Simulation summary

| compound | space group | functional | cell volume per atom [Å3/atom] | experiment |
|---|---|---|---|---|
| AgIrMo2Ru10W2 | #44 | r²SCAN | 14 | - |
| Ge4Hf4NbV | #83 | r²SCAN | 18 | - |
| MoNi4 | #12 | PBEsol | 12 | MoNi4 (I4/m): volume 11.66 Å³/atom (diffraction) |
| Se3TaTe | #40 | r²SCAN | 25 | - |